With PBEsol+DMFT, we obtain for tetragonal Al2Rh4FeCd (space group P4/mmm) a largest lasting moment of a d shell in the paramagnet of 3.011 μB and a largest instantaneous moment of a d shell of 3.140 μB. With DFT-PBEsol, we obtain for orthorhombic Al2Cr (space group Pnma) (magnetic ordering: ferromagnetic) a volume of 13.8 Å³/atom. Calculations on rhombohedral NiFe3Si4 (space group R3) (at 7.5 gigapascals) with LAK yield a density of states within about 0.2 eV of the Fermi level of 0.280 states/eV per atom, a spin polarisation near the Fermi level of -57.60 % and a largest spin moment on one atom of 0.804 μB. With r2SCAN+rVV10, we obtain for Cl (space group I4/mmm) a volume of 22.1 Å³/atom. When Cl (Cmce) is measured, the volume is 29.12 Å³/atom (160 K, diffraction). With DFT-PBEsol, we obtain for rhombohedral Cd3BeS2Te2 (space group R3m) a formation energy of -0.49 eV/atom. Calculations on tetragonal ZnMgC (space group P4_222) with PET-OMat-S (machine-learned potential) yield a formation energy of 0.43 eV/atom. With r2SCAN+SOC, we obtain for TlCuGa2Te4 (space group I-42m) a density of states within about 0.2 eV of the Fermi level of 0.493 states/eV per atom. With DFT-HSE06, we obtain for trigonal Rh2BaS6 (space group P-31m) a formation energy of -0.57 eV/atom. Calculations on CaMgZnSi2 (space group I-4m2) with DFT-PBEsol yield a formation energy of -0.31 eV/atom. With SOGGA11, we obtain for monoclinic AuAgBr4 (space group C2/m) a median energy of the optical transitions of 0.834 eV. Calculations on K3Na6SbAs2O12 (space group I222) with DFT-HSE06 yield a calculated band gap of 4.85 eV. Calculations on GdTlSe2 (space group R-3m) with MACE-MPA-0 (machine-learned potential) yield a volume of 30.3 Å³/atom.